Q: What does DFT-PBEsol give for AlNaSi in P-6m2?
A: The volume is 23.5 Å³ per atom.
In experiments on AlNaSi (P4/nmm), the volume is 21.03 Å³/atom (diffraction).